Computed values

Crystal	Space group	Functional	Mean atomic volume [Å³/atom]	measured
triclinic H5As3O10	P-1	r2SCAN+rVV10	10	volume = 10.29 Å³/atom (diffraction)